Computed values

According to DFT (PBEsol), Al2PSb (space group R3m, no. 160) has a calculated band gap of 0.31 eV.
At the r2SCAN meta-GGA level, CaMnF6 (space group R-3, no. 148) (+1.5% isotropic strain within the (0001) plane) shows a net moment of 0.38 μB per atom.
At the HISS level, TiCu2Al (space group F-43m, no. 216) shows a volume of 13.6 Å³ per atom. In the lab, TiCu2Al (Fm-3m) shows a volume of 13.66 Å³/atom (diffraction).
According to DFT-LDA, ScNaSSe (space group R3m, no. 160) has a calculated band gap of 1.34 eV.
According to MACE-MPA-0 (machine-learned potential), LiBaAlSb2 (space group I-4m2, no. 119) has a lowest optical phonon at the zone centre (negative if imaginary) of 58.29 cm⁻¹.
At the DFT (PBEsol) level, rutile ruthenium(IV) oxide shows a resistivity from phonons at 300 K (in the basal plane) of 38.58 μΩ cm, a resistivity from phonons at 300 K (along c) of 40.39 μΩ cm, an electron-phonon coupling constant λ of 0.902 and an electrons' mean free path at 300 K of 4.355 nm. In experiments on it, the resistivity is 40 μΩ cm (298 K) and the resistivity is 36 μΩ cm (along c, 295 K, AC four-probe).
At the optB88-vdW level, Y3AuAl3Si2 (space group P-62m, no. 189) shows a volume of 19.9 Å³ per atom.
According to r2SCAN meta-GGA, Ti3W3Al2C4 (space group P3m1, no. 156) has a calculated band gap of 0.00 eV.
At the PET-OMat-S (machine-learned potential) level, Cd6PtAg (space group Amm2, no. 38) shows a volume of 21.4 Å³ per atom.
According to HSE06 hybrid DFT, MgNb2Ti (space group P4/mmm, no. 123) (remark: doubtful) has a density of states within about 0.2 eV of the Fermi level of 0.728 states/eV per atom and a mean Fermi velocity of 2.812 10⁵ m/s.
At the r2SCAN+D3(BJ)-ATM level, Na2ScAsS4 (space group P2/m) shows a lowest optical phonon at the zone centre (negative if imaginary) of -89.06 cm⁻¹, a mean electronic relative permittivity of 7.511 and a long-wavelength refractive index (mean over directions) of 2.741.
According to DFT (PBEsol), SrCu3 (space group R-3m, no. 166) has a bulk modulus of 62 GPa.
According to optB88-vdW, Cu2In (space group I4/mmm, no. 139) has a density of states within about 0.2 eV of the Fermi level of 0.242 states/eV per atom and a mean Fermi velocity of 11.77 10⁵ m/s.
According to r2SCAN+D3(BJ), Be2Zn4S2TeSe3 (space group C2) (remark: doubtful: it includes the strain energy of another functional's geometry) has an energy of formation of -0.83 eV per atom.
At the HSE06 hybrid DFT level, Sr2NiCu (space group R3m, no. 160) (remark: doubtful: it includes the strain energy of another functional's geometry) shows an energy of formation of -0.03 eV per atom.
According to DFT (PBEsol), TaIr2Ga (space group P4/mmm, no. 123) has an elastic Debye temperature of 357.6 K.
According to DFT (PBEsol), CaAu2GaAl (space group I-4m2) (on the lattice of CaZn2GaAl) has a resistivity times mean free path, ρλ (along c) of 12.41 10⁻¹⁶ Ω m².
According to HSE12s, MnInAl (space group P42/mmc, no. 131) (remark: not the ground state; doubtful) has a volume of 22.1 Å³ per atom.
According to DFT-LDA, Ti3Te (space group Pm-3m, no. 221) has a density of states within about 0.2 eV of the Fermi level of 1.337 states/eV per atom, a mean Fermi velocity of 2.670 10⁵ m/s and an energy relative to the Pm-3n structure of 75.45 meV/atom.
At the r2SCAN0 level, Ga3As2Sb (space group P31m, no. 157) shows a calculated band gap of 1.34 eV.
According to DFT (PBEsol), Na2ThAs2 (space group P-3m1, no. 164) (+1.2% isotropic strain within the (11-20) plane) (remark: without LO-TO splitting) has a top optical phonon of 193 cm⁻¹.
At the r2SCAN meta-GGA level, HfInZn (space group P4/nmm) shows a volume of 20.9 Å³ per atom.
At the r2SCAN meta-GGA level, Ba3La (space group Pmm2, no. 25) shows a density of states within about 0.2 eV of the Fermi level of 1.730 states/eV per atom.
At the r2SCAN meta-GGA level, PtAgCu3 (space group R3m) (on the lattice of NiAgCu3) (remark: without LO-TO splitting) shows a top optical phonon of 295 cm⁻¹.
At the DFT (PBEsol) level, Zn2GaAl3O8 (space group R-3m, no. 166) (+2.4% isotropic strain within the (0001) plane) shows a volume of 10.0 Å³ per atom.
According to PET-MAD-S 1.6 (machine-learned potential), cesium hexafluorohafnate (space group Fm-3m, no. 225) has a shear modulus (Hill average) of 6.90 GPa, a Young's modulus (Hill average) of 18.35 GPa, an elastic constant C11 of 29.60 GPa, an elastic constant C12 of 12.02 GPa, an elastic constant C44 of 5.87 GPa and a Poisson's ratio (Hill average) of 0.329.
At the DFT (PBEsol) level, CaNbB4 (space group P6/mmm) shows a resistivity at 300 K of 17.8 μΩ cm.
At the r2SCAN meta-GGA level, La2PdSi (space group Amm2, no. 38) (lattice parameters set to La2CuSi values) shows a mean distance to the nearest neighbour of 2.878 Å and a mean distance from the Pd site to its 2 nearest neighbours of 2.600 Å.
At the DFT-LDA level, GaAl3As3Sb (space group Cm, no. 8) (remark: doubtful: it includes the strain energy of another functional's geometry) shows an energy of formation of -0.35 eV per atom.
At the TPSS level, ZrCu2In (space group Fm-3m, no. 225) (at a pressure of 8 GPa) shows a volume of 15.4 Å³ per atom. When ZrCu2In (Fm-3m) at ambient pressure is measured, the volume is 16.15 Å³/atom (diffraction).
According to vdW-DF2, Pt3S8 (space group R-3, no. 148) has a density of states within about 0.4 eV of the Fermi level of 0.557 states/eV per atom.
According to PBE0, BeCdSn2P4 (space group I-4, no. 82) has a calculated smallest direct gap of 2.229 eV.